Computed values

| compound | symmetry | method | result | experiment |
|---|---|---|---|---|
| CaOsSi2 | P21/m | r2SCAN | modulus of elasticity in shear 57 GPa; elastic modulus (E) 148 GPa | - |
| MgSnP2 | I-42d | HSE06+D3 | total magnetic moment per atom 0.00 μB per atom | - |
| Sc2Si2O7 (scandium pyrosilicate) | No. 14 | r2SCAN+rVV10 | modulus of elasticity in shear 81 GPa; elastic modulus (E) 210 GPa | Sc2Si2O7 (beta (type C), C2/m): Young's modulus 229 GPa (ceramic, 300 K, nanoindentation) |
| Cd15Sr2Na2 | No. 166 | r2SCAN, from the optical spectrum | plasma frequency of the Drude term 4.86 eV | - |